DFT results

crystal & space group & system & functional & remark & highest Γ-point phonon frequency [1/cm] & measured \\
\hline
zircon-type LuVO4 & I41/amd & +2.4% biaxial strain in the (001) plane, other dimensions held & HSE06 & without LO-TO splitting & 911 & unstrained LuVO4 (I41/amd): highest zone-centre phonon 899 cm⁻¹ (Raman) \\
NbMoRuC & P-6m2 & - & PBEsol & without LO-TO splitting & 671 & - \\